Experiment gives VSi2 (P6422) a formation enthalpy of -112.4 kJ/mol (powder, high-temperature calorimetry). RPA@r²SCAN gives vanadium disilicide (VSi2) (space group Fddd, #70) an E_f of -0.4 eV atom⁻¹.
WC predicts that Ga2OSc6 (space group Fm-3m, #225) (remark: doubtful: the average over energy may be far from the value at the Fermi level itself, and can even change the other way) has a D(E) averaged from about 0.2 eV below to about 0.2 eV above EF of 1.050 states/eV per atom.
HISS predicts that O6Sr2TiZr (space group C2/m, #12) has a calculated lowest direct band-gap energy E_dir of 5.055 eV, a shear modulus (VRH average) of 73.43 GPa, a VRH Young's modulus of 194.7 GPa, a Poisson's ratio (Hill) of 0.326, a longitudinal sound speed in the polycrystalline material of 7.272 km s⁻¹ and a polycrystalline transverse sound velocity of 3.697 km s⁻¹.
hybrid DFT (HSE06) predicts that AgAuCaLa (space group F-43m, #216) has a bulk modulus K of 53 GPa.